Formula; Symmetry; Theory; Result; lab value
C18H20N2NiO4; P-1; r²SCAN+rVV10; "average Bader volume of N 11.0 Å^3; average Bader volume of H 5.9 Å^3; average Bader volume of Ni 11.4 Å^3; average Bader volume of C 9.5 Å^3; average Bader volume of O 14.3 Å^3"; -
FrCoTiOF5; Imma; DFT-HSE06; "computed minimum direct energy gap 3.63 eV; computed band gap in the presence of spin-orbit coupling 3.62 eV"; -
Hf3TaNi12; P4/mmm; DFT-r2SCAN; "main component V_zz of the EFG tensor at Ta 7.33 ×10²¹ V/m²; Ta-site field-gradient asymmetry parameter 0.00; absolute value of the nuclear quadrupole coupling constant of tantalum 562 MHz; highest pure quadrupole resonance frequency of tantalum 120 MHz"; -
Ca4PbS5; C2/m; DFT-r2SCAN; "computed minimum direct energy gap 3.04 eV; computed band gap in the presence of spin-orbit coupling 2.73 eV"; -
SnSb3Te6; Cm; r²SCAN+rVV10; DOS(E_F) 0.31 per eV per atom; -
Fe5Rh6Ge; P2/m; r²SCAN+SOC; "magnetocrystalline anisotropy coefficient 0.082 MJ/m³; magnetocrystalline anisotropy (MCA) 0.016 meV per magnetic atom; anisotropy field 0.13 T; κ (magnetic hardness) 0.21; theoretical maximum energy product 149 kJ/m³; net spin magnetization 1.54 T"; -
Nb2Cr3Mn; P63/mmc; DFT-r2SCAN; "mean net atomic charge of Nb from Bader analysis 0.72 e; mean net atomic charge of Cr from Bader analysis -0.30 e; mean net atomic charge of Mn from Bader analysis -0.54 e"; -
LaIr2Al3; P6/mmm; DFT-r2SCAN; "La 5d contribution to N(E_F) in states per eV per La atom 0.50; La 4f contribution to N(E_F) in states per eV per La atom 0.047; Ir 5d contribution to N(E_F) in states per eV per Ir atom 0.36; Al 3p contribution to N(E_F) in states per eV per Al atom 0.29"; -
Ca3SiO5; Cm; DFT-r2SCAN; volume 13.2 Å^3/atom; volume = 13.36 Å³/atom (diffraction)
KNaGa2Br8; R-3; r²SCAN+rVV10; "in-plane electron effective mass m*_ab 0.43 m0; conduction-band effective mass along c 0.64 m0"; -
CuIn2; Fddd; DFT-r2SCAN; "lightness (L*) 93; a* value 0.00; color parameter b* 1; C*_ab 1"; -
LiAgTcF6; P-31c; r²SCAN shifted to the HSE06 gap; "RI at 589 nm (polarization ⊥ c) 1.65; n_c(589 nm) 1.66"; -
MnAl2H5; I4mm; r²SCAN shifted to the HSE06 gap; "RI at 589 nm (polarization ⊥ c) 3.32; n_c(589 nm) 3.48"; -
Ru2Rh3Pt3; Immm; DFT-r2SCAN; "optical absorption per unit volume of a small spherical particle in water between 400 and 700 nm 7.0 μm²/μm³; optical absorption per unit volume of a small spherical particle in water between 700 and 1350 nm 1.4 μm²/μm³"; -
MnTiV4O12; C2; r²SCAN+U; Weiss temperature θ_W 11 K; -
Y6CO3N2; C2/m; DFT-r2SCAN; incompressibility 156 GPa; -
Zr3Rh4In; Pmma; DFT-r2SCAN; volume 17.4 Å^3/atom; -
Li(H2S)(SH); C2/m; r²SCAN+rVV10; "shortest H–S distance 1.35 Å; shortest Li–S distance 2.43 Å"; -
LaIrF7; P21/c; DFT-r2SCAN; "band-gap shift per unit pressure -12.9 meV/GPa; computed derivative of the band gap with respect to ln V 0.44 eV; computed direct band gap deformation potential ∂E_g,dir/∂ln V 0.54 eV; d(log moment)/d(log volume) 0.03; bulk modulus of elasticity 34.3 GPa"; -
NaPaF5; C2/c; DFT-r2SCAN; "n-type DOS effective mass 50 m0; effective conduction band density of states (300 K) 8.8e+21 per cm³; spacing of the two lowest conduction bands in the spin channel of the CBM 0.01 eV; m_dh* 42 m0; effective valence band density of states (300 K) 6.9e+21 per cm³"; -
SrAcON; P4/mmm; DFT-HSE06; computed bandgap energy 0.95 eV; -
LaCu2AlSi; P4/nmm; DFT-r2SCAN; "shortest Cu–Si distance 2.41 Å; shortest Cu–Al distance 2.53 Å; shortest La–Si distance 3.16 Å"; -
ZrMoAl; Imma; DFT-r2SCAN; "reflectivity (450 nm) 56 %; reflectivity (550 nm) 58 %; reflectivity (633 nm) 60 %; reflectivity (650 nm) 61 %"; -
Zn3PCl3; Pm; r²SCAN+rVV10; "main component V_zz of the EFG tensor at P -1.92 ×10²¹ V/m²; P-site field-gradient asymmetry parameter 0.57"; -